Simulation summary

Sb3AsTe6 in P2_1/m was studied in an independent-particle absorption spectrum (r2SCAN+D4, shifted to HSE06's gap), where its calculated offset of the absorption edge above Eg equals 0.22 eV, its birefringence at 589 nm equals 0.724 and its refractive index at 589 nm equals 4.88. Within AMSET without the carriers' screening of phonons (r2SCAN's bands fitted to HSE06's, with spin-orbit coupling), InAlSb2 in I-42d is found to have a Seebeck coefficient calculated with AMSET at 900 K and an electron concentration of 10¹⁹ cm⁻³ of -361 μV K⁻¹ and an intrinsic electron–polar-phonon scattering rate at 900 K of 29.7 per ps. CaScPd2 in Fm-3m was studied in r²SCAN, where its magnetic moment equals 0.00 μB/atom. orthorhombic GdTiO3 was studied in r2SCAN+U, where its shear modulus G equals 76 GPa and its E equals 200 GPa. Sr3Ru2O9 in P-1 was studied in r²SCAN, where its calculated energy band gap equals 0.45 eV. Within r²SCAN, Mn8Sn5 in Pnma is found to have a B0 of 64 GPa. Bi24Sb2O41 in P222 was studied in HSE, where its calculated energy band gap equals 2.67 eV. YInSe3 in Pnma was studied in r2SCAN+rVV10, where its volume per atom equals 23.9 A^3/atom. Within GGA-PBEsol, MgAg6Sn in P4/mmm is found to have a shear modulus G of 26 GPa and an E of 73 GPa. The (101) face of chalcopyrite silver aluminum diselenide was studied in r²SCAN, where its surface formation energy equals 0.41 J m⁻². Ti3Ga2N in P4_132 was studied in r²SCAN, where its r2SCAN electron-phonon resistivity at room temperature in the lowest-resistivity direction, including any SOC correction equals 71.57 uOhm cm. The (10-12) face of In2Bi in P6_3/mmc was studied in r2SCAN+rVV10, where its work function φ equals 4.10 eV. Within r²SCAN, the (11-20) surface of Na5Pd2Tl5 in R-3m is found to have a work function φ of 3.24 eV. Within Boltzmann equation in r2SCAN, FeAs4 in C222_1 is found to have a fraction of the phonon thermal conductivity carried by interband tunneling at room temperature (r2SCAN BTE) of 0.78 %, a max-to-min anisotropy ratio of the phonon thermal conductivity at room temperature from r²SCAN BTE calculations of 1.28, a lowest principal lattice thermal conductivity at room temperature from the phonon Boltzmann equation with r2SCAN force constants of 10.05 W/(m K), an average phonon linewidth-to-frequency ratio at room temperature from the Boltzmann transport equation with r2SCAN of 0.43 % and an orientationally averaged κ_lat at room temperature from r2SCAN of 11.1 W/(m K). The (10-2) face of Ca2P2Se6 in P2_1/c was studied in r²SCAN, where its surface formation energy equals 0.26 J m⁻². NaCu2O2 in Pnma was studied in r2SCAN+rVV10, where its maximum local moment m_max equals 0.60 μB, its saturation magnetisation μ_0M_s equals 0.00 T and its energy of the lowest non-ferromagnetic order relative to the ferromagnetic state equals -5 meV per magnetic atom. In the lab, it shows an ordered moment of 0.64 μB (isostructural to LiCu2O2, for Cu, quoted from earlier work). Within GGA-PBEsol, ScGaO3 in C2/m is found to have a magnetic moment of 0.00 μB/atom. Within r²SCAN, rock-salt lead(II) selenide in Fm-3m is found to have an E_form of -0.68 eV atom⁻¹. In experiments on it, the formation enthalpy is -99.5 kJ/mol, or -0.516 eV/atom (298.15 K, recalculated from 473-573 K data, electrochemical cell). Zn2TeSe in P-4m2 was studied in a model fitted to full electron-phonon transport (PBEsol, on bands fitted to HSE06's, with spin-orbit coupling), where its optimized power factor S²σ for electron doping (directional mean, model calibrated on full matrix elements) equals 7.0 μW/(cm K²). Within r²SCAN, CsIn3Pb in Cmcm is found to have a calculated energy band gap of 0.00 eV. Within r2SCAN+rVV10, Y2AuSn in Fm-3m is found to have a shear modulus G of 24 GPa and an E of 66 GPa. Pd3PtAl3Si in R3 was studied in r²SCAN, where its volume per atom equals 14.3 A^3/atom. Within r2SCAN+rVV10, for the best-conducting or the mean polarisation, NdNiGa2 in Cmmm (remark: above a zero of ε1 at 2.08 eV that is too damped to count) is found to have an Epl of the lowest plasmon mode (best-conducting or average polarization) of 13.70 eV. Within r2SCAN+rVV10, Sr2LaBeO5 in Pnma (remark: the magnetic order is undecided) is found to have a maximum local moment m_max of 0.52 μB, a saturation magnetisation μ_0M_s of 0.10 T and an energy of the lowest non-ferromagnetic order relative to the ferromagnetic state of 1 meV per magnetic atom.